Computed values

formula & space group & system & method & remark & result & expt. \\
\hline
PtPdSi$_{2}$ & Pmn2$_{1}$ & cobalt at the palladium position, x_Co = 25% & SCAN & - & density of states within about 0.4 eV of the Fermi level 0.248 states/eV per atom & - \\
TiMo$_{3}$N$_{4}$ & P6$_{3}$/mmc & neutral molybdenum on the titanium site, periodic cell with 32 atoms & DFT-PBEsol & - & density of states within about 0.4 eV of the Fermi level 0.453 states/eV per atom & - \\
Ta$_{2}$Mo$_{2}$S$_{5}$Te$_{3}$ & Cm & - & PBE+D3(BJ) & doubtful & density of states within about 0.4 eV of the Fermi level 0.454 states/eV per atom & - \\
In$_{4}$PAs$_{2}$Sb & Pmm2 & neutral vacant indium site (next to 2 As and 2 P), periodic cell with 32 atoms & HSEsol & - & theoretical gap between filled and empty levels 0.000 eV; largest spin moment on one atom 0.198 μB & - \\
AlVC2 & P63mc & neutral H interstitial, 32-atom cell & DFT-PBEsol & - & theoretical gap between filled and empty levels 0.000 eV & - \\
B2 NiAl(110) slab & - & film 6.1 angstroms in thickness & DFT-r2SCAN & - & work function 4.84 eV & work function = 4.81 eV (CsCl structure (B2), (110) face, photoemission low-energy cutoff) \\
InAl$_{3}$N$_{4}$ & Cm & neutral hydrogen at an interstitial site, 32-atom cell, μ$_{i}$ = μ$_{i}$(pure element) & DFT-PBE & doubtful: it includes the strain energy of another functional's geometry & formation energy 2.46 eV & - \\
ScAlCTe & R3m & - & r2SCANh & - & theoretical widest gap near the Fermi level 1.448 eV; theoretical gap between filled and empty levels 1.448 eV & - \\
NbSe$_{2}$ & - & neutral vacant selenium site in a sheet, periodic cell with 36 atoms & DFT-PBEsol & - & work function 5.39 eV & - \\
BaSrZrTiO$_{6}$ & Pmmm & - & SCAN & - & electron effective mass 0.64 m_e & - \\
rocksalt NaI(110) slab & - & film 11.3 angstroms in thickness & DFT-PBEsol & - & surface energy 0.23 J/m2 & - \\
ZrGe & Pnma & (100) surface, 14.0 Å film & DFT-PBE & doubtful: it includes the strain energy of another functional's geometry & surface energy 2.04 J/m2 & - \\